Simulation summary

Rh3Li2NaO6 (space group C2/m) by DFT-PBE => total (electronic + ionic) dielectric constant 34.6
ordered WS1.5Se0.5 (space group P3m1), As_{S} (site 2 of 3), substituted fraction x = 1/12 by DFT (LDA) => theoretical largest gap near E_F 0.473 eV, theoretical HOMO-LUMO energy gap ΔE_HL 0.000 eV
ordered Hf0.5Zr0.25Ti0.25NBr (space group Fmm2), freestanding sheet, 1-layer-thick film by r2SCAN+D3(BJ) (remark: doubtful) => VBM depth below vacuum 6.67 eV
NiBaS2 (100) (space group P4/nmm), d_slab = 8.7 Å by DFT-PBEsol => vacuum work function 4.00 eV
ordered PbSe0.5Te0.5 (11-20) (space group R-3m), d_slab = 6.8 Å by DFT (r2SCAN) (remark: doubtful: the k-points may have missed a band edge, or a crossing of bands) => conduction band minimum below the vacuum level 4.45 eV
YNbO4 (space group P21) by MACE-MPA-0+D3(BJ) (machine-learned potential) => lowest Γ-point phonon frequency excluding acoustic modes (imaginary reported as negative) 95.35 cm-1
double perovskite barium zinc tungstate by DFT-PBEsol => lattice constant a 8.089 Å, D_calc 7.778 g/cc, average nearest-neighbor distance 2.135 Å, average nearest-neighbor distance around Ba (CN = 12) 2.861 Å [observed: a = 8.116 Å]
rock-salt PbSe (space group Fm-3m) by DFT-PBEsol => bulk elastic modulus 54 GPa [observed: bulk modulus 47.7 GPa (cubic, from elastic constants)]
CoIr3 (space group Pm-3m) by PET-OMat-S (machine-learned potential) => mean atomic volume 13.6 A^3/atom
Au3Ir2Pt (space group P4mm) by DFT (LDA) => density of states within about 0.4 eV of the Fermi energy 0.671 states/eV per atom
calcium sulphide (space group I4/mmm), neutral Va_{S}, biaxially strained by -1.5% in the (001) plane, supercell of 32 atoms, calcium-rich by DFT-PBEsol (remark: doubtful: it includes the strain energy of another functional's geometry) => formation enthalpy 0.44 eV
ordered Sn0.25Ge0.375Si0.375 (space group P1) by DFT-PBE => lattice constant a 4.158 Å, lattice constant b 7.178 Å, c 7.201 Å
Al2NiRh (space group P4/mmm) by SevenNet-l3i5 (machine-learned potential) => mean atomic volume 13.0 A^3/atom
Na2HgO2, (110) film, about 7 Å thick by hybrid DFT (HSE06) => VBM depth below vacuum 5.84 eV
Re3WS6Se2 (space group P3m1) by PBE+D3(BJ) => theoretical energy gap 0.00 eV
CrAuS2 (space group R-3m), neutral H_{i}, supercell size: 32 atoms, reference: pure elements by DFT-PBE (remark: doubtful: it includes the strain energy of another functional's geometry) => formation enthalpy 0.72 eV